DFT results

α-PbSnF4 (P4/nmm) by r2SCAN+rVV10 => lattice parameter a 4.263 Å, cell length c 10.31 Å, D_calc 7.120 g/cm³, average distance from each atom to its closest neighbor 2.271 Å; vs measured: a = 4.22, c = 11.415 Å (tetragonal), density 6.57 g/cm³ (tetragonal, X-ray density)
zinc telluride (ZnTe) (F-43m), +1% biaxial strain parallel to (110) by DFT (PBEsol) => atomic volume 28.3 Å3/atom; vs measured: unstrained ZnTe (F-43m): volume 28.22 Å³/atom (diffraction)
barium aluminum zirconium selenide (BaAl2ZrSe6) (I-42m) by DFT (PBE) => lattice parameter a 6.788 Å, cell length c 10.35 Å, D_calc 5.265 g/cm³, average distance from each atom to its closest neighbor 2.654 Å
zinc vanadium oxide (ZnV2O6) (C2) by DFT (PBE) => electron effective mass 3.59 m₀